First-principles data

At the optB88-vdW level, B2 YMg (Pm-3m) shows a cell volume per atom of 26.8 A^3/atom. Measurements on it find a volume of 27.65 Å³/atom (diffraction).

At the SCAN level, β-tricopper antimonide shows a cell volume per atom of 14.5 A^3/atom.